ZrV2H4 (No. 88), +3.6% biaxial strain parallel to (110)
functional: DFT-PBE
average volume per atom: 8.7 A^3/atom

Li4MgGeO4 (C2/m)
functional: DFT-PBEsol
average volume per atom: 9.3 A^3/atom

RuCoAl2 (No. 139), uniaxial strain ∥ [100]: +1%
functional: MACE-MPA-0 (machine-learned potential)
average volume per atom: 12.7 A^3/atom

Al2Au (No. 140)
functional: EAM (force field)
average volume per atom: 18.7 A^3/atom
measured: Al2Au (Fm-3m): volume = 18.00 Å³/atom (diffraction)

Mg2SiO4 (magnesium orthosilicate) (No. 12), 7.5 GPa
functional: rigid-ion Morse (force field)
average volume per atom: 10.3 A^3/atom
measured: Mg2SiO4 (Pnma) at ambient pressure: volume = 10.33 Å³/atom (298 K, diffraction)

CsCl-type tin antimonide
functional: DFT-r2SCAN
average volume per atom: 27.3 A^3/atom
measured: SnSb (Fm-3m): volume = 28.79 Å³/atom (diffraction)

rock-salt cesium chloride (No. 225)
functional: DFT-PBEsol
average volume per atom: 40.9 A^3/atom
measured: volume = 43.24 Å³/atom (diffraction)

chalcopyrite silver indium selenide
functional: DFT-PBEsol
average volume per atom: 27.3 A^3/atom
measured: volume = 27.27 Å³/atom (diffraction)

LiBiO3 (lithium bismuthate) (No. 167), 8 GPa
functional: DFT-PBEsol
average volume per atom: 11.3 A^3/atom

GaAl2As3 (No. 44), uniaxial strain ∥ [100]: -3.6%
functional: GFN1-xTB (tight binding)
average volume per atom: 22.1 A^3/atom

In2GaAlSe6 (No. 187)
functional: DFT-PBEsol
average volume per atom: 24.3 A^3/atom

K2GdCdSb2 (No. 26)
functional: PBE+U
average volume per atom: 32.2 A^3/atom

hexagonal Co2Ge (P63/mmc), at 5 GPa
functional: DFT-r2SCAN
average volume per atom: 10.9 A^3/atom

Si5Ge3 (No. 215), +1.2% biaxial strain parallel to (111)
functional: Tersoff (force field)
average volume per atom: 21.3 A^3/atom

Ga3AlO6 (No. 8)
functional: DFT-PBE
average volume per atom: 10.6 A^3/atom

Ca6As2Cl3Br3 (Pmmm)
functional: DFT-PBEsol
average volume per atom: 27.6 A^3/atom